| Formula | Space group | Case | Functional | Remark | Result | experiment |
|---|---|---|---|---|---|---|
| rhombohedral LaGaO₃ | - | - | SevenNet-l3i5 (machine-learned potential) | - | volume 12.2 Å³/atom | volume = 11.91 Å³/atom (diffraction) |
| BaLuMn₂O₆ | P4/mmm, tetragonal | - | DFT (PBEsol) | - | transverse speed of sound in a polycrystal 3.578 km/s; elastic Debye temperature 531.0 K | - |
| ordered Mg₀.₅Hg₀.₅Te | Pmn2₁, orthorhombic | - | rSCAN | - | volume 34.7 Å³/atom | - |
| 2H-GaS | - | -0.75% [112̄0] uniaxial strain | r2SCAN+D4 | - | mean electron effective mass 0.48 m_e | - |
| Cu₃In₂Sn₃ | R3̄m, rhombohedral | lattice parameters set to Ag₃In₂Sn₃ values | DFT (r2SCAN) | doubtful | density of states within about 0.2 eV of the Fermi level 0.348 states/eV per atom | - |
| Sb₄SSe₃Te₂ | R3m, rhombohedral | -3% equibiaxial strain in (0001) | sX-LDA | - | calculated band gap 0.48 eV | - |
| Ca₂SnO₄ | Fddd, orthorhombic | - | SG4 | - | calculated smallest direct gap 2.390 eV | Ca2SnO4 (Pbam): band gap = 5.05 eV |
| CuMoO₄ | C2/c, monoclinic | - | DFT (PBEsol) | - | volume 11.6 Å³/atom | CuMoO4 (P-1): volume = 11.13 Å³/atom (diffraction) |